DFT results

| Crystal | Symmetry | Case | Functional | Remark | Result | observed |
|---|---|---|---|---|---|---|
| CaHgOS | P6_3mc | - | GW (G₀W₀@PBE) | - | calculated direct band gap 1.553 eV | - |
| Ba2Hf2P3Br3 | P-6m2 | - | PET-MAD-S 1.6 (machine-learned potential) | - | C11 51.66 GPa; C12 33.54 GPa; C13 17.27 GPa; C33 59.87 GPa; C44 -18.94 GPa | - |
| InSbNAs | P3m1 | - | DFT (PBEsol) | - | bulk modulus B0 72 GPa | - |
| NiFe intermetallic | Pm-3m | - | DFT-LDA | - | magnetization M 1.69 μB per atom | Fe0.5Ni0.5 (alloy, Fm-3m): saturation moment per atom = 1.56 μB (single crystal, 300 K, disordered, volume magnetization) |
| In3GaSe3S | P3m1 | -1.5% isotropic strain within the (0001) plane | PBE+D3(BJ) | - | directional harmonic mean hole mass ⟨1/mh*⟩⁻¹ 0.218 mₑ; strain energy per atom 3.358 meV/atom; average in-plane stress (tensile positive) -1.348 GPa | - |
| PtPd2NiSi4 | Pm | +3% uniaxial strain along [010], other dimensions held | DFT (PBE) | - | average DOS within approximately ±0.2 eV of the Fermi level 0.268 states/eV per atom | - |
| Sn2GeSiO8 | Pmmm | - | SevenNet-l3i5 (machine-learned potential) | - | average volume per atom 10.7 Å^3/atom | - |
| Ga2SeTe2 | - | free-standing 2D crystal | BLYP | - | calculated VBM–CBM gap 0.00 eV | - |
| gold lithium oxide (AuLi7O4) | R-3m | at 8 gigapascals | GLLB-SC | - | calculated direct band gap 5.330 eV | - |
| SiO2 | P3_121 | +3.6% isotropic strain within the (0001) plane | DFT (PBEsol) | - | average volume per atom 13.7 Å^3/atom | unstrained SiO2 (P3221): volume = 12.56 Å³/atom (diffraction) |
| tantalum niobium selenide (TaNbSe5) | Cmcm | at 3 gigapascals | r2SCAN meta-GGA | - | unit cell dimension a 9.618 angstrom; unit-cell parameter b 11.13 angstrom; cell length c 9.625 angstrom; mass per unit volume 4.311 g cm⁻³; mean nearest-neighbor separation 2.397 angstrom; smallest first-neighbour distance of niobium 2.344 angstrom | - |
| WAl intermetallic | Cmmm | - | PET-MAD-S 1.6 (machine-learned potential) | - | average volume per atom 15.2 Å^3/atom | - |
| nickel tin antimonide (Ni4Sn3Sb9) | Cm | - | DFT (PBE) | - | average volume per atom 24.4 Å^3/atom | - |
| magnesium zinc oxide (MgZn5O6) | R3 | - | MACE-MPA-0+D3(BJ) (machine-learned potential) | without LO-TO splitting | ω_max(Γ) 525 cm⁻¹ | - |
| VMnFe4 | P-6m2 | +3% biaxial strain in the (0001) plane | DFT (PBEsol) | doubtful | max. atomic spin moment ms 2.934 μ_B; strain energy per atom 22.01 meV/atom; average in-plane stress (tensile positive) 10.06 GPa | - |
| ThS | Fm-3m | - | r2SCAN meta-GGA | - | average DOS within approximately ±0.2 eV of the Fermi level 0.597 states/eV per atom; mean Fermi velocity ⟨vF⟩ 6.204 10⁵ m/s; Voigt–Reuss–Hill shear modulus 40.15 GPa; VRH Young's modulus 108.7 GPa; C11 301.4 GPa; C12 34.89 GPa | - |
| LuIn3 intermetallic | Pm-3m | - | DFT (PBEsol) | - | average volume per atom 23.1 Å^3/atom | volume = 23.59 Å³/atom (diffraction) |
| Al4Se3S | P3m1 | - | PBE+D3(BJ) | - | me* 0.77 mₑ | - |
| Pt2Ni2SiGe3 | Pm | +1% biaxial strain in the (001) plane | DFT (PBEsol) | - | average volume per atom 14.5 Å^3/atom | - |
| magnesium cadmium zinc oxide (MgCdZnO3) | P3m1 | -1.5% axial strain in the [1-100] direction | CHGNet 0.3.0 (machine-learned potential) | - | strain energy per atom 0.566 meV/atom; uniaxial stress (+ tensile, − compressive) -1.534 GPa | - |
| Ga3Al2Sb5 | R3m | - | DFT (PBEsol) | - | me* 0.03 mₑ | - |
| gallium aluminum antimonide (Ga2AlSb3) | P3m1 | - | SevenNet-0 (machine-learned potential) | - | average volume per atom 30.2 Å^3/atom | - |
| RbYAg8 | C2/m | - | PET-OMAD-S (machine-learned potential) | - | bulk modulus B0 58 GPa | - |
| BAl3N4 | Pmm2 | - | r2SCAN meta-GGA | - | softest optical mode frequency at q = 0 (negative if unstable) 208.3 cm⁻¹ | - |
| niobium carbide (NbC) | P-6m2 | - | DFT (PBE) | - | E_f -0.20 eV per atom | NbC (Fm-3m): formation enthalpy = -140.7 kJ/mol (298 K) |
| IrCoAl2 intermetallic | P4/mmm | +1% axial strain in the [110] direction | DFT (PBEsol) | - | average strain perpendicular to the loading direction -0.231 % | - |
| tungsten molybdenum nitride (WMoN2) | P3m1 | +3% isotropic strain within the (0001) plane | r2SCAN meta-GGA | - | unit cell dimension a 2.933 angstrom; cell length c 22.61 angstrom; mass per unit volume 12.13 g cm⁻³; mean nearest-neighbor separation 2.182 angstrom; smallest first-neighbour distance of nitrogen 2.149 angstrom; longest N bond length in the first coordination shell 2.273 angstrom | - |
| InBSb2 | R3m | at 3 gigapascals | r2SCAN meta-GGA | - | average DOS within approximately ±0.2 eV of the Fermi level 0.164 states/eV per atom; mean Fermi velocity ⟨vF⟩ 4.341 10⁵ m/s | - |
| brucite MgH2O2 | P-3m1 | +6.75% shear strain between [0001] and [1-100] | HSE06@PBE | - | calculated direct band gap 6.336 eV | - |
| titanium tin oxide (Ti2Sn3O10) | P4_2/mnm | - | MACE-MPA-0 (machine-learned potential) | - | softest optical mode frequency at q = 0 (negative if unstable) 74.35 cm⁻¹ | - |
| calcium copper selenide (CaCuSe2) | P4/mmm | - | r2SCAN meta-GGA | doubtful | average DOS within approximately ±0.2 eV of the Fermi level 0.270 states/eV per atom; mean Fermi velocity ⟨vF⟩ 7.491 10⁵ m/s | - |
| scandium molybdenum carbide (ScMoC2) | P6_3/mmc | - | PET-OMat-S (machine-learned potential) | - | average volume per atom 11.1 Å^3/atom | - |